Simulation summary

formula & symmetry & case & experimental value & method & remark & result \\
\hline
Hg4ZnS5 & R3m & - & - & Stillinger-Weber (force field) & without LO-TO splitting & highest zone-center phonon frequency 442 cm⁻¹ \\
orthorhombic HfVCN & #31 & - & - & DFT-r2SCAN & - & density of states within about 0.2 eV of the Fermi level 0.296 states/eV per atom \\
tetragonal ZrWGeSi$_{3}$ & #99 & - & - & PET-OMAD-S (machine-learned potential) & - & bulk modulus 157 GPa \\
B19 TiPd & - & - & - & DFT (LDA) & without LO-TO splitting & highest zone-center phonon frequency 254 cm⁻¹ \\
trigonal ordered GaSe$_{0.5}$S$_{0.5}$ & #156 & ε_[1-100] = +1.5%, uniaxial & unstrained GaSe0.5S0.5 (alloy, layered hexagonal, P63/mmc): highest zone-centre phonon 340 cm⁻¹ (Raman spectroscopy) & rVV10 & without LO-TO splitting & highest zone-center phonon frequency 315 cm⁻¹ \\
Hf2Zr2Se4STe3 & Pm & - & - & r2SCAN+D3(BJ) & - & formation energy -1.39 eV per atom \\
rhombohedral BiFeO$_{3}$ & - & ε$_{biax}$ = -1% in the (0001) plane & unstrained BiFeO3 (R3c): highest zone-centre phonon 598.84 cm⁻¹ (E mode, highest Raman-active mode) & DFT-r2SCAN & without LO-TO splitting & highest zone-center phonon frequency 642 cm⁻¹ \\
rhombohedral Ta$_{3}$C$_{2}$ & #167 & - & - & DFT-HSE06 & without LO-TO splitting & highest zone-center phonon frequency 717 cm⁻¹ \\
CuGeNO & Pmc21 & - & - & DFT-PBEsol & doubtful & mean electronic relative permittivity 5.698; long-wavelength refractive index (mean over directions) 2.387 \\
rhombohedral PbSn & #166 & - & - & DFT-HSE06 & - & theoretical band gap 0.00 eV \\
LuGa4N5 & I4/m & - & - & r2SCAN+D3(BJ)-ATM & - & mean electron effective mass 0.27 electron masses \\
trigonal AlNbMo$_{4}$ & #164 & - & - & OFR2 & - & density of states within about 0.2 eV of the Fermi level 0.804 states/eV per atom \\